Computed values

| Crystal | Symmetry | Case | Theory | Remark | Result | experimental value |
|---|---|---|---|---|---|---|
| SnC2O6 | C222, No. 21 | - | PBE | doubtful | hole mass (harmonic mean over directions) 1.930 m_e | - |
| CSi7 | Pmm2 | - | PBEsol | - | shear modulus (Hill average) 67.45 GPa; Young's modulus (Hill average) 166.9 GPa; Poisson's ratio (Hill average) 0.237; Vickers hardness (empirical estimate) 10.19 GPa; longitudinal speed of sound in a polycrystal 8.802 km/s; transverse speed of sound in a polycrystal 5.166 km/s | - |
| TiW3Co8 intermetallic | P-4m2, No. 115 | - | PBE | - | magnetic moment 0.20 μB per atom | - |
| AuAg4In3 | P-6m2 | - | optB88-vdW | doubtful: it includes the strain energy of another functional's geometry | formation energy 0.08 eV per atom | - |
| ruthenium palladium germanide (RuPdGe) | P4/nmm, No. 129 | (001) biaxial strain, ε = +1.5% | PBE | - | magnetic moment 0.14 μB per atom | - |
| orthorhombic MgSiN2 | Pna21 | +1.2% biaxial strain in the (010) plane | PBE0@PBE | - | calculated smallest direct gap 6.461 eV | MgSiN2 (Pna21): smallest direct gap = 6.35 eV (film, optical transmittance) |
| Mo2Ta2Se7Te | Pm, No. 6 | - | HSE06 | - | calculated band gap 0.00 eV | - |
| CoRuSi4 | I41/amd | - | PBEsol | - | volume 13.6 Å³ per atom | - |
| TiHfGe2O8 | I-4m2, No. 119 | - | PBE | - | density 6.016 g/cm³; mean distance to the nearest neighbour 1.825 Å; lattice constant a 6.616 Å; lattice constant c 6.300 Å; mean distance from the Ti site to its 8 nearest neighbours 2.150 Å | - |
| Zr4CAs4 | I4/mmm | -3.6% biaxial strain in the (001) plane, other dimensions held | PBEsol | - | calculated band gap 0.00 eV | - |
| BiBa2SbS6 | C2/m, No. 12 | uniaxial strain ε = +3% along [100] | SevenNet-0 (machine-learned potential) | - | volume 27.8 Å³ per atom | - |
| Ag11CuSn4 intermetallic | Fmm2, No. 42 | - | r2SCAN | - | lattice constant a 9.546 Å; lattice constant b 11.90 Å; lattice constant c 10.40 Å; density 9.703 g/cm³; mean distance to the nearest neighbour 2.904 Å; shortest distance from Ag to its first shell of neighbours 2.882 Å | - |
| strontium barium ruthenium oxide (SrBaRu2O6) | Fm-3m, No. 225 | 8 GPa | AM05 | - | calculated band gap 0.00 eV | - |
| titanium niobium vanadium nitride (Ti2Nb3VN6) | Cm, No. 8 | (001) biaxial strain, ε = -1% | r2SCAN | - | density of states within about 0.4 eV of the Fermi level 0.434 states/eV per atom | - |
| perovskite cadmium metastannate | - | uniaxial strain ε = +2.25% along [010] | PBE | - | volume 12.8 Å³ per atom | - |
| AgLiP2S6 | C2, No. 5 | - | HSE06@PBE | - | calculated smallest direct gap 2.678 eV | - |
| iron zirconium silicide (Fe2ZrSi2) | I4/mmm, No. 139 | (001) biaxial strain, ε = -2.4% | PBEsol | - | density of states within about 0.2 eV of the Fermi level 1.017 states/eV per atom; energy relative to the unstrained cell 14.17 meV/atom; mean in-plane stress, positive in tension -6.500 GPa | - |
| titanium chromium selenide (TiCrSe2) | P-3m1, No. 164 | - | PET-OMat-S (machine-learned potential) | without LO-TO splitting | highest zone-center phonon 235 cm⁻¹ | - |
| titanium tungsten arsenide (TiWAs2) | Imm2, No. 44 | (010) biaxial strain, ε = +1% | PBEsol | - | volume 16.2 Å³ per atom | - |
| Ge2Si5C5 | P3m1 | at 1 GPa | r2SCAN+rVV10 | - | volume 12.3 Å³ per atom | - |
| Co3Ir intermetallic | Pmm2, No. 25 | +3% biaxial strain parallel to (001), zero out-of-plane strain | SevenNet-0 (machine-learned potential) | - | energy relative to the unstrained cell 26.23 meV/atom; mean in-plane stress, positive in tension 11.05 GPa | - |
| CdHgZn2S4 | Cm | - | vdW-DF | - | formation energy -0.70 eV per atom | - |
| Ti3Co3Ge2Si | P-62m | - | PBE | - | magnetic moment 0.00 μB per atom | - |
| cristobalite-type germania | P4_12_12, No. 92 | (110) biaxial strain, ε = +0.8% | PBEsol | - | lattice constant a 4.988 Å; lattice constant c 7.243 Å; density 3.857 g/cm³; mean distance to the nearest neighbour 1.753 Å; shortest distance from O to its first shell of neighbours 1.753 Å; longest distance from O to its first shell of neighbours 1.756 Å | unstrained GeO2 (tetragonal, P42/mnm): density = 6.239 g/cm³ (298 K); unstrained GeO2 (α-cristobalite type, P41212): a = 4.99, c = 7.06 Å |
| neodymium nickel carbide (NdNi3C) | Pm-3m, No. 221 | 1.5 GPa | PBEsol | - | density of states within about 0.2 eV of the Fermi level 1.868 states/eV per atom; spin polarisation near the Fermi level 65.12 %; largest spin moment on one atom 2.892 μB | - |
| calcium lanthanum chromium oxide (CaLaCr3O7) | P2_1, No. 4 | - | PBE+U | - | magnetic moment 0.25 μB per atom | - |
| Ba2MnMoO6 | P4/mmm | - | PBEsol | - | density of states within about 0.2 eV of the Fermi level 0.265 states/eV per atom; spin polarisation near the Fermi level -9.53 %; largest spin moment on one atom 3.289 μB | Ba2MnMoO6 (cubic rock-salt-ordered double perovskite, Fm-3m): ordered moment = 4.04 μB (powder, for Mn, neutron diffraction) |
| zinc gallium indium oxide (Zn2GaIn3O8) | R-3m, No. 166 | - | GLLB-SC | - | calculated smallest direct gap 3.282 eV | - |
| beta-silicon nitride | P6_3/m, No. 176 | initial space group P63/m | rSCAN | - | volume 10.3 Å³ per atom | volume = 10.40 Å³/atom (295 K, diffraction) |
| WSeS | P-6m2 | - | PBE+D3(BJ) | - | formation energy -0.75 eV per atom | - |
| Zn4P2S | P4/mmm, No. 123 | - | MACE-MPA-0 (machine-learned potential) | - | shear modulus (Hill average) 26.71 GPa; Young's modulus (Hill average) 70.57 GPa; elastic constant C11 106.7 GPa; elastic constant C12 49.77 GPa; elastic constant C13 39.25 GPa; elastic constant C33 122.1 GPa | - |
| cobalt copper rhodium oxide (CoCuRh4O8) | F-43m, No. 216 | - | PBEsol | doubtful | density of states within about 0.4 eV of the Fermi level 0.451 states/eV per atom; spin polarisation near the Fermi level -36.15 % | - |